DFT results

cinnabar-type HgSe by PBE+D3(BJ) => volume 25.9 Å³ per atom [experiment: HgSe (F-43m): volume = 28.15 Å³/atom (diffraction)]
ordered Hf$_{0.5}$Ti$_{0.5}$VN$_{2}$ (space group P2/m, #10) by optB88-vdW => volume 9.8 Å³ per atom
ordered Si$_{0.5}$Ge$_{2.5}$N$_{4}$ (space group Pm, #6) by SevenNet-l3i5 (machine-learned potential) => volume 12.3 Å³ per atom
rock-salt LiI by PBE => volume 27.3 Å³ per atom [experiment: volume = 27.00 Å³/atom (diffraction)]
anti-CdCl2-type Cs2O (space group R-3m), -1.5% biaxial strain in the (0001) plane by PET-MAD-S 1.6 (machine-learned potential) (remark: doubtful: it relaxed to a cell whose proportions differ from the given one's by over 8%) => volume 32.6 Å³ per atom [experiment: unstrained Cs2O (R-3m): volume = 33.10 Å³/atom (diffraction)]
antiperovskite Ca3PbO (space group Pm-3m) by r2SCAN => volume 22.8 Å³ per atom [experiment: volume = 22.77 Å³/atom (diffraction)]
Heusler Ni$_{2}$VSn by PBEsol => volume 13.2 Å³ per atom [experiment: volume = 13.74 Å³/atom (diffraction)]
Fe$_{6}$CoPt intermetallic (space group P4/mmm, #123), -3.6% uniaxial deformation along [110] by SevenNet-l3i5 (machine-learned potential) => volume 12.1 Å³ per atom